r2SCAN meta-GGA gives K4Mn3NiP4 in P-42m a cell volume per atom of 22 Å³/atom.
As measured, AgHgSI (Pmma) has a volume of 29.06 Å³/atom (diffraction). DFT (PBE) predicts that AgHgSI in Pmma has a cell volume per atom of 31 Å³/atom.
DFT (PBE) predicts that KScSe<sub>2</sub> in R-3m, No. 166 has a cell volume per atom of 27 Å³/atom.
r2SCAN meta-GGA gives CaMg<sub>5</sub>Te<sub>2</sub>O<sub>12</sub> in P1, No. 1 a cell volume per atom of 12 Å³/atom.
r2SCAN meta-GGA gives ZrNbAl in P63/mmc a cell volume per atom of 19 Å³/atom.
r2SCAN meta-GGA gives NbZn in Pm-3m, No. 221 a cell volume per atom of 16 Å³/atom.
r2SCAN meta-GGA gives NiV3S6 in P-1 (no spin) a cell volume per atom of 16 Å³/atom.
r2SCAN meta-GGA predicts that Rh<sub>4</sub>As<sub>3</sub>Te<sub>5</sub> in R3, No. 146 has a cell volume per atom of 21 Å³/atom.
r2SCAN meta-GGA gives Na<sub>2</sub>BeSi<sub>5</sub>O<sub>12</sub> in C222<sub>1</sub>, No. 20 a cell volume per atom of 13 Å³/atom.
r2SCAN+U gives KFe<sub>2</sub>Cr<sub>2</sub>O<sub>7</sub> in P312, No. 149 a cell volume per atom of 13 Å³/atom.
r2SCAN meta-GGA predicts that Li8N2Te in I41md has a cell volume per atom of 12 Å³/atom.
r2SCAN meta-GGA gives BaCaThO4 in Pmc21 a cell volume per atom of 17 Å³/atom.
r2SCAN meta-GGA predicts that NiBe<sub>3</sub> in I4/mmm, No. 139 has a cell volume per atom of 8 Å³/atom.
r2SCAN+U gives Cs<sub>2</sub>LiMnO<sub>4</sub> in Cmc2<sub>1</sub>, No. 36 a cell volume per atom of 19 Å³/atom.
In the lab, Sr2CoO3Cl (P4/nmm) shows a volume of 15.22 Å³/atom (diffraction). HSE06 hybrid DFT predicts that Sr<sub>2</sub>CoO<sub>3</sub>Cl in I4mm, No. 107 has a cell volume per atom of 17 Å³/atom.
r2SCAN meta-GGA predicts that GdNi<sub>4</sub>As<sub>2</sub> in P4<sub>2</sub>/mnm, No. 136 has a cell volume per atom of 14 Å³/atom.
r2SCAN meta-GGA predicts that Os2SbAsTe2 in P21 has a cell volume per atom of 21 Å³/atom.
r2SCAN meta-GGA predicts that Li<sub>2</sub>Ca<sub>2</sub>BN<sub>3</sub> in P6<sub>3</sub>/mmc, No. 194 has a cell volume per atom of 14 Å³/atom.
r2SCAN+rVV10 predicts that Sr(OH)Cl in P6<sub>3</sub>mc, No. 186 has a cell volume per atom of 18 Å³/atom.
r2SCAN meta-GGA gives V<sub>2</sub>Ni<sub>3</sub>Ge in P6<sub>3</sub>/mmc, No. 194 a cell volume per atom of 12 Å³/atom.
DFT (PBE) gives Hg<sub>5</sub>Cd<sub>2</sub>Se<sub>2</sub>I<sub>10</sub> in Amm2, No. 38 a cell volume per atom of 75 Å³/atom.
r2SCAN meta-GGA gives Cs<sub>2</sub>S<sub>2</sub>O<sub>7</sub> in C2, No. 5 a cell volume per atom of 21 Å³/atom.
r2SCAN+rVV10 gives InOCl in Pmmn, No. 59 a cell volume per atom of 19 Å³/atom.
r2SCAN+rVV10 predicts that ZnPt(CN)<sub>6</sub> in Fm-3m, No. 225 has a cell volume per atom of 21 Å³/atom.
r2SCAN+rVV10 predicts that Tl2CaO2 in P-3m1 has a cell volume per atom of 19 Å³/atom.
r2SCAN meta-GGA predicts that LiTlO2 in P41212 has a cell volume per atom of 14 Å³/atom.
DFT (PBE) predicts that Ni<sub>9</sub>As in P4/m, No. 83 has a cell volume per atom of 11 Å³/atom.
In experiments on KCuCl3 (P21/c), the volume is 24.06 Å³/atom (diffraction). DFT (PBE) gives KCuCl<sub>3</sub> in P2<sub>1</sub>/c, No. 14 a cell volume per atom of 29 Å³/atom.
In the lab, LaB2O4Cl (P-1) shows a volume of 13.53 Å³/atom (diffraction). DFT (PBE) predicts that LaB2O4Cl in P-1 has a cell volume per atom of 14 Å³/atom.
r2SCAN meta-GGA predicts that ScBi in P63/mmc (no spin) has a cell volume per atom of 28 Å³/atom.
In experiments on K3VO4 (I-42m), the volume is 17.82 Å³/atom (diffraction). r2SCAN meta-GGA predicts that K<sub>3</sub>VO<sub>4</sub> in I-42m, No. 121 has a cell volume per atom of 20 Å³/atom.
r2SCAN meta-GGA gives Na2RuP in P4/nmm a cell volume per atom of 22 Å³/atom.